crystal, symmetry, lab value, method, atomic volume [Å^3/atom]
Ba2La2Sb2O, I4/mmm, -, r2SCAN+rVV10, 32.3
triclinic Ba1 Ca2 F8 Zn1, P-1, -, r2SCAN meta-GGA, 14.9
TiAg2, P4/nmm, -, r2SCAN meta-GGA, 17.2
hexagonal Cu1 Er3 Ge1 S7, P6_3, -, r2SCAN meta-GGA, 20.0
CrNi3Rh12, P4/mmm, -, r2SCAN meta-GGA, 13.2
orthorhombic Cl4 H2 O2 Rb2 Se1, Cmc2_1, "volume = 21.79 Å³/atom (296 K, diffraction)", r2SCAN meta-GGA, 21.9
GdCu2Sn2, P4/nmm, -, r2SCAN meta-GGA, 20.4
Mn2CoInN, P4/mmm, -, r2SCAN meta-GGA, 12.8